Calculated properties

compound  symmetry  case  functional  remark  result  observed
MoVTe2Se2  P3m1  -  r2SCAN+rVV10  -  computed energy gap 0.0 eV  -
CuPt-ordered AlGaAs2  R3m  +1.2% axial strain in the [0001] direction  PET-OMAD-S (machine-learned potential)  without LO-TO splitting  maximum zone-center phonon frequency (no LO-TO splitting) 346 cm-1  -
Cd3S2Se  Imm2  -  Stillinger-Weber (force field)  -  B0 58 GPa  -
In2NSb  Cm  -  GGA-PBEsol  -  DOS within ~0.2 eV of EF 0.192 states/eV per atom  -
scandium aluminate (ScAlO3)  Cm  -  GGA-PBE  doubtful  electron effective mass m* 1.28 m₀  -
WSeTe  P-3m1  ε_biax = +1% in the (0001) plane  rev-vdW-DF2  without LO-TO splitting  maximum zone-center phonon frequency (no LO-TO splitting) 272 cm-1  -
PdNi2  P-3m1  -  GGA-PBEsol  doubtful: the run may have ended in a false, metastable or unconverged electronic or spin state  DOS within ~0.2 eV of EF 1.151 states/eV per atom; average vF 2.824 10⁵ m/s; max. atomic spin moment ms 0.000 μB  -
δ-titanium mononitride  -  -  LDA  -  cell volume per atom 9 A^3/atom  volume 9.49 Å³/atom (diffraction)
L12 Ni3Pt  Pm-3m  -  LDA  -  net spin moment 0.5 μB per atom  saturation moment per atom 0.38 μB (Cu3Au type (L1_2), ordered, annealed, ordered; extrapolated to 0 K)
NiPdPt2Ge4  Pm  at 3 gigapascals  WC  -  cell volume per atom 15 A^3/atom  -
Ti3NbSi2Ge2  Pmmm  -  LDA  -  DOS within ~0.2 eV of EF 0.609 states/eV per atom  -
GeSi3  Imm2  ε_biax = +1.5% in the (010) plane  SevenNet-0 (machine-learned potential)  -  min. optical phonon freq. at Γ (imag. as negative) 93.20 cm-1  -
α-LiAlO2  R-3m  +2% biaxial strain in the (0001) plane  GGA-PBE  without LO-TO splitting  maximum zone-center phonon frequency (no LO-TO splitting) 679 cm-1  -
NiFe2  I4/mmm  -  GGA-PBEsol  -  DOS within ~0.2 eV of EF 0.790 states/eV per atom; average vF 3.602 10⁵ m/s; DOS spin polarization near EF -13.80 %; max. atomic spin moment ms 2.383 μB  -
Al3Ga3Au2Ir2  Pm  -1.6% axial strain in the [001] direction  LDA  -  DOS within ~0.2 eV of EF 0.211 states/eV per atom; energy relative to the unstrained structure 2.268 meV/atom; σ_uniaxial (tensile > 0) -2.826 GPa  -
SnTi2Pb3O9  P4/mmm  -  LDA  doubtful: it includes the strain energy of another functional's geometry  formation energy from the elements -2.3 eV/atom  -
barium titanium oxide (BaTiO3)  Amm2  at 10 gigapascals  GW (G₀W₀@PBE)  -  computed energy gap 3.2 eV  BaTiO3 (tetragonal, P4mm) at ambient pressure: band gap 3.3 eV
PbK2IF6  Fm-3m  -  r²SCAN  -  DOS within ~0.2 eV of EF 0.884 states/eV per atom  -
Fe4MnW  P63mc  -  GGA-PBEsol  -  DOS within ~0.4 eV of EF 1.333 states/eV per atom; DOS spin polarization near EF -2.18 %; max. atomic spin moment ms 2.639 μB  -
fluorite-type CoSi2  Fm-3m  -  GFN1-xTB (tight binding)  -  B0 174 GPa  CoSi2 (Fm-3m): bulk modulus 158 GPa (298 K, 660 A film on Si(100), from fitted C11 and C12, Brillouin scattering)
Pb3Ge5S3Se5  -  isolated sheet  GGA-PBEsol  doubtful  ionisation energy 5.1 eV  -
Al3Sn  Cmmm  -  WC  -  ΘD (elastic) 183.8 K  -
NaVO2S  P4/mmm  -  GGA-PBEsol  -  formation energy from the elements -1.7 eV/atom  -
Li8Te3O  Pm-3m  -  GGA-PBE  -  ρ 3.358 g/cm^3; average nearest-neighbor distance ⟨dNN⟩ 2.426 Å; unit-cell parameter a 6.079 Å; average distance from the Te site to its 8 nearest neighbors 2.754 Å  -
PtTiHfSe6  P3m1  -  r²SCAN  -  DOS within ~0.2 eV of EF 0.165 states/eV per atom  -
silver niobium oxide (AgNbO3)  Cmcm  +0.5% axial strain in the [001] direction  HSE06@PBE  -  computed energy gap 2.9 eV  unstrained AgNbO3 (phase not stated): band gap 2.9 eV
niobium disulphide (NbS2)  -  isolated sheet  GGA-PBE  -  DOS within ~0.2 eV of EF 0.634 states/eV per atom  -
ReMoS3Se  P3m1  ε_biax = -1.5% in the (0001) plane  PBE+D3(BJ)  -  DOS within ~0.2 eV of EF 0.330 states/eV per atom; energy relative to the unstrained structure 4.558 meV/atom; mean biaxial stress (tension positive) -3.078 GPa  -
spinel cadmium chromium sulfide  Fd-3m  moments aligned ferromagnetically  LAK  -  net spin moment 0.9 μB per atom  CdCr2S4 (Fd-3m): saturation moment per atom 0.8571 μB
Sn2GeSi3N8  Pm  +2.4% axial strain in the [001] direction  SevenNet-0 (machine-learned potential)  -  cell volume per atom 13 A^3/atom  -
ilmenite-type MnSnO3  R-3  -3% biaxial strain in the (0001) plane  GGA-PBEsol  -  net spin moment 0.0 μB per atom  -
VTi2HfO8  P2  ε_biax = +0.8% in the (010) plane  HSE  -  net spin moment 0.1 μB per atom  -